Crystal  Space group  experiment  Functional  Remark  E_form [eV atom⁻¹]
IrGe  P2_13, #198  IrGe (Pnma): formation enthalpy -66.2 kJ/mol (by direct synthesis calorimetry)  TM  doubtful: the cell isn't fully relaxed  -0.3
Rh5Sn3  Cmmm  -  N12  -  -0.5